YZnSi (space group P-62m) by DFT-PBEsol -> mass per unit volume 5.452 g/cm3, avg. NN distance r_NN 2.695 Å, lattice parameter along the a axis 6.903 Å, unit-cell edge length c 4.038 Å, average Zn-site bond length (12 nearest neighbors) 2.951 Å
ZrGe2SiO8 (space group Pmmm, orthorhombic) by DFT (LDA) -> atomic volume 10 Å^3/atom
ordered Ni2Ge0.75Si0.25 (space group Pmm2, orthorhombic), -0.75% uniaxial strain along [010] by DFT (LDA) -> electronic DOS in a window of about ±0.4 eV centered on the Fermi energy 0.558 states/eV per atom
Cd2HgS3 (space group I-4m2, tetragonal), -2% biaxial strain in the (001) plane by Stillinger-Weber (force field) -> softest optical mode frequency at q = 0 (negative if unstable) 81.56 cm-1
Hf3Zr3AlGe (space group R-3) by SevenNet-l3i5 (machine-learned potential) -> softest optical mode frequency at q = 0 (negative if unstable) 70.80 cm-1
Ba2CaMoO6 (space group Fm-3m) by DFT-PBEsol -> lattice parameter along the a axis 8.344 Å, mass per unit volume 5.793 g/cm3, avg. NN distance r_NN 2.158 Å; vs lab value: a = 8.378 Å (cubic rock-salt-ordered double perovskite, 300 K, synchrotron X-ray and TOF neutron powder diffraction)
ordered InTe0.5Se0.25S0.25 (space group P3m1, trigonal), P3m1 order with 25% unlike pairs by HSE06@PBE -> calculated VBM–CBM gap 0.3 eV
tetragonal lead(II) titanate by DFT-PBE (remark: doubtful: it relaxed to a cell whose proportions differ from the given one's by over 8%) -> atomic volume 14 Å^3/atom; vs lab value: volume = 12.67 Å³/atom (158 K, diffraction)
magnesium tin nitride (MgSnN2) (space group R3m, rhombohedral) by BLYP -> softest optical mode frequency at q = 0 (negative if unstable) 120.8 cm-1
LuYOsMg (space group F-43m, cubic) by DFT-PBEsol -> electronic DOS in a window of about ±0.2 eV centered on the Fermi energy 0.593 states/eV per atom, average electron speed at the Fermi level 4.616 10⁵ m/s
Zn2AsBr (space group R3m, rhombohedral), +2.25% uniaxial strain along [11-20], other dimensions held by DFT (LDA) -> softest optical mode frequency at q = 0 (negative if unstable) 39.90 cm-1
zinc-blende CdTe (space group F-43m), +2.4% uniaxial strain along [110] by GLLB-SC -> conduction-band effective mass 0.08 m_e; vs lab value: unstrained CdTe (zincblende, F-43m): electron mass = 0.1 m_e
KFe2BiAs (space group I4mm, tetragonal), +0.75% biaxial strain in the (100) plane by WC -> electronic DOS in a window of about ±0.2 eV centered on the Fermi energy 0.468 states/eV per atom, spin polarisation near the Fermi level 9.90 %, maximum site-projected spin moment 2.092 μB, energy difference ΔE with respect to the unstrained lattice -0.101 meV atom⁻¹, ⟨σ_∥⟩ (tension positive) -0.051 GPa
AgCuIn (space group Imma, orthorhombic) by DFT-PBEsol -> heat of formation 0.0 eV/atom
TaSiC2 (space group P3m1, trigonal), +0.75% biaxial strain in the (0001) plane by DFT-PBE -> strain along the (0001) plane normal -0.443 %
TiSiC2 (space group P63mc, hexagonal), +1.5% uniaxial strain along [0001] by PET-OMat-S (machine-learned potential) -> energy difference ΔE with respect to the unstrained lattice 2.633 meV atom⁻¹, uniaxial stress σ (positive in tension) 4.629 GPa
InTaCl8 (space group P2, monoclinic), -0.75% biaxial strain in the (010) plane by PBE+D3(BJ) -> lattice parameter along the a axis 5.862 Å, lattice parameter b 7.894 Å, unit-cell edge length c 6.045 Å, mass per unit volume 3.480 g/cm3, avg. NN distance r_NN 2.343 Å, shortest Ta–neighbor distance in the first coordination shell 2.262 Å
GeSe, sheet by PBE+SOC -> electron affinity (EA) 3.3 eV
ordered Sc0.5Al0.5N (space group Pmmn, orthorhombic) by DFT-PBEsol -> calculated VBM–CBM gap 0.8 eV
B2 nickel monoaluminide, on the lattice of NiGa by PBE+rVV10L (remark: doubtful: differences from other cells or methods may come from unequal k-meshes, smearings or other settings; without LO-TO splitting) -> top zone-centre optical mode 282 cm-1
SnSSe (space group P3m1, trigonal), on the lattice of GeSSe by DFT (LDA) -> bulk modulus 80 GPa
ordered Sn0.5Ge1.5SiN4 (space group Pm, monoclinic) by DFT-PBEsol -> atomic volume 12 Å^3/atom
γ′-TiCo3 by DFT-PBE -> electronic DOS in a window of about ±0.2 eV centered on the Fermi energy 1.126 states/eV per atom, average electron speed at the Fermi level 2.415 10⁵ m/s, spin polarisation near the Fermi level -75.03 %, maximum site-projected spin moment 1.081 μB
ordered Mg0.25Cd0.5Zn0.25Se (space group P3m1, trigonal) by SevenNet-0+D3(BJ) (machine-learned potential) -> softest optical mode frequency at q = 0 (negative if unstable) 26.10 cm-1
ScVB4 (space group Pmmm, orthorhombic) by PW91 -> electronic DOS in a window of about ±0.2 eV centered on the Fermi energy 0.204 states/eV per atom
NaLaPb2O6 (space group I-42m, tetragonal) by DFT (r2SCAN) -> conduction-band effective mass 0.20 m_e
Y3In2Al2GaN8 (space group Cm), +1.2% uniaxial strain along [100] by PBE0+D3(BJ) -> calculated VBM–CBM gap 3.0 eV
rhombohedral potassium metaniobate (space group R3m, rhombohedral), +2% uniaxial strain along [11-20] by DFT-PBEsol (remark: doubtful) -> hole conductivity effective mass (directional harmonic mean) 1.528 m_e
W3MoTe8 (space group P-6m2), +1.5% biaxial strain in the (0001) plane by rev-vdW-DF2 -> atomic volume 26 Å^3/atom
marcasite-type nickel diarsenide, -1.6% biaxial strain in the (001) plane by DFT-PBEsol -> atomic volume 16 Å^3/atom; vs lab value: unstrained NiAs2 (Pnnm): volume = 16.29 Å³/atom (diffraction)
BaFe2PbO6 (space group P4/mmm, tetragonal), -1.6% biaxial strain in the (001) plane by DFT-PBEsol -> lattice parameter along the a axis 3.804 Å, unit-cell edge length c 7.814 Å, mass per unit volume 8.110 g/cm3, avg. NN distance r_NN 2.070 Å, shortest Ba–neighbor distance in the first coordination shell 2.690 Å, distance from barium to the furthest atom in its first coordination sphere 2.756 Å
rock-salt AgF (space group Fm-3m) by WC -> average electron speed at the Fermi level 2.038 10⁵ m/s